First-principles data

[HSE] elemental silicon [P4_32_12]: lattice constant a = 5.638 Å, lattice constant c = 6.798 Å, density = 2.590 g/cm³, mean distance to the nearest neighbour = 2.359 Å, mean distance from Si to its 4 nearest neighbours = 2.367 Å; vs expt.: Si (P43212): a = 5.69, c = 6.77 Å (nanostructure, selected-area electron diffraction); Si (diamond type, Fd-3m): density 2.33 g/cm³
[MACE-MPA-0 (machine-learned potential)] Sc3C [R-3m], (11-20) surface plane, 8.2 Å thin film: surface energy = 1.42 J/m2
[GGA-PBEsol] ordered Cd0.8Hg0.2S0.4Se0.6 [R3m], (11-20) surface plane, 4.2 Å thin film: calculated smallest direct gap = 1.776 eV
[r²SCAN] AlHf3N [Cmcm], F-on-N substitution, substitution level 1/6: density of states within about 0.4 eV of the Fermi level = 0.476 states/eV per atom
[PBEsol+U] Cu4AgDy [F-43m]: largest spin moment on one atom = 4.427 μB
[GGA-PBEsol] MnPd6Al [P4/mmm], neutral C interstitial, 32-atom cell, from the pure elements: defect formation energy = 0.96 eV
[r²SCAN] Pd4RhTi5 [P4/mmm], Sc-on-Ti substitution (site 1 of 3), substitution level 1/20: density of states within about 0.4 eV of the Fermi level = 1.152 states/eV per atom
[OFR2] RbKCl2 [Fm-3m], (110) surface, 8.1 Å film (remark: doubtful: it includes the strain energy of another functional's geometry): surface energy = 0.24 J/m2
[HSE] ordered ZnS0.8Se0.2 [I-4]: volume = 20.6 Å³/atom
[r²SCAN+rVV10] Mo2WZrS8 [P-6m2], neutral vacant S site (site 2 of 4), 36-atom cell, chemical potentials of the pure elements: defect formation energy = 3.90 eV
[r²SCAN] IrN2 [P21/c]: calculated widest gap near the Fermi level = 0.502 eV, calculated gap between filled and empty levels = 0.502 eV
[LDA] nickel disilicide, slab model of the (311) surface, approximately 15 Å thick, with Sn on the outermost Si sites: density of states within about 0.2 eV of the Fermi level = 0.198 states/eV per atom
[HSE] Ga4SrO7 [C2/c], Zn-on-Ga substitution (site 1 of 2), substitution level 1/8 (remark: doubtful: it includes the strain energy of another functional's geometry): substitution energy = 3.63 eV
[r²SCAN] barium indium tantalate [Fm-3m]: calculated widest gap near the Fermi level = 4.798 eV, calculated gap between filled and empty levels = 4.798 eV
[HSE] ReZrS4 [C2/m], two-dimensional structure, 1 monolayer (remark: doubtful: it includes the strain energy of another functional's geometry): energy of formation = -0.99 eV/atom
[HSE] PtCs3O4 [I4/mmm] (remark: doubtful: it includes the strain energy of another functional's geometry): energy of formation = -0.81 eV/atom